compound  space group  theory  result  experiment
KTaN2  I-42d  DFT-r2SCAN  nearest-neighbour Ta–N distance 1.93 Å; nearest-neighbour K–N distance 2.89 Å  -
CdFrNaSe2  I-4m2  r2SCAN+rVV10  E_hull 0.0 meV per atom; volumetric mass density 5.58 g/cm3; formation energy per atom including spin-orbit coupling -1.140 eV per atom  -
Ni4Ag2Si7  C2/m  DFT-r2SCAN  CIE L* 77; redness (a*) -2; CIELAB yellow-blue coordinate b* 3; chroma C* 4  -
NiAs-type TiSe  P63/mmc  DFT-r2SCAN  mean Ti Bader volume 11.2 Å^3; mean Se Bader volume 24.9 Å^3  -
CoMnSb  Fm-3m  DFT-r2SCAN  enthalpy of formation -0.19 eV per atom  -
NiP4Ru  P2/m  DFT-HSE06  calculated band gap 0.00 eV  -
In3Pt2  P-3m1  DFT-r2SCAN  real part of the dielectric constant at a wavelength of 633 nm 6.8; dielectric loss factor ε″ at 633 nm wavelength 27  -
Mg4SbSn  P4/mmm  DFT-r2SCAN  Sb 5p orbital occupancy per atom 4.9; occupied Sb 5p band centre relative to EF -4.14 eV  -
BMg2PPd6  P-1  DFT-r2SCAN  small-sphere absorption in water over the 400–700 nm range 18 μm²/μm³; small-sphere absorption in water over the 700–1350 nm range 6.4 μm²/μm³  -
Ba2ClF7MnNi  P21/m  r2SCAN+U  volume 16.1 Å3/atom  volume 16.18 Å³/atom (diffraction)
BiK3Pu3S8  R-3m  DFT-HSE06  calculated Eg (one spin channel) 3.38 eV  -
VRh4Zn2Ga  P4/mmm  DFT-r2SCAN  CIE L* 81; redness (a*) 0.00; CIELAB yellow-blue coordinate b* -4; chroma C* 4  -